Q: What does QSGW with the vertex give for RbNa2BN2 [I4/mmm]?
A: The fundamental gap from vertex-corrected quasiparticle self-consistent GW is 4.83 eV and the minimum direct band gap from QSGW with vertex corrections is 5.32 eV.

Task: estimate the QSGW with the vertex result for 2H-LiNbSe2 [P63/mmc].
Answer: fundamental gap from vertex-corrected quasiparticle self-consistent GW 1.09 eV and minimum direct band gap from QSGW with vertex corrections 1.66 eV

Measurements on MgAl2S4 (Pnma) find a band gap of 4.33 eV (single crystal, 13 K, optical absorption) and a band gap of 4.14 eV (single crystal, 300 K, optical energy gap).
Q: What does QSGW with the vertex give for MgAl2S4 (magnesium thioaluminate) [I-4]?
A: The fundamental gap from vertex-corrected quasiparticle self-consistent GW is 5.51 eV and the minimum direct band gap from QSGW with vertex corrections is 5.53 eV.

Q: What does QSGW with the vertex give for YOI (yttrium oxyiodide) [P4/nmm]?
A: The fundamental gap from vertex-corrected quasiparticle self-consistent GW is 5.54 eV and the minimum direct band gap from QSGW with vertex corrections is 5.84 eV.

Task: estimate the QSGW with the vertex result for GeF2 [P212121].
Answer: fundamental gap from vertex-corrected quasiparticle self-consistent GW 7.65 eV and minimum direct band gap from QSGW with vertex corrections 8.11 eV

Experimentally, SrZn2P2 (P-3m1) has a band gap of 1.7 eV (powder, diffuse reflectance) and a smallest direct gap of 1.89 eV (powder, diffuse reflectance).
Task: estimate the QSGW with the vertex result for SrZn2P2 [P-3m1].
Answer: fundamental gap from vertex-corrected quasiparticle self-consistent GW 1.77 eV and minimum direct band gap from QSGW with vertex corrections 2.07 eV

Q: What does QSGW with the vertex give for BaCdO2 [Cmcm]?
A: The fundamental gap from vertex-corrected quasiparticle self-consistent GW is 3.49 eV and the minimum direct band gap from QSGW with vertex corrections is 3.79 eV.

Task: estimate the QSGW with the vertex result for CaGeN2 [I-42d].
Answer: fundamental gap from vertex-corrected quasiparticle self-consistent GW 4.73 eV and minimum direct band gap from QSGW with vertex corrections 4.73 eV